With r2SCAN+rVV10, we obtain for GeMoO5 [#2] a theoretical band gap of 2.50 eV. With PBEsol, we obtain for Tl2Hg3Te4 [C2/c] a theoretical band gap of 0.41 eV. Experimentally, it has an optical gap of 0.9 eV (at an unstated temperature).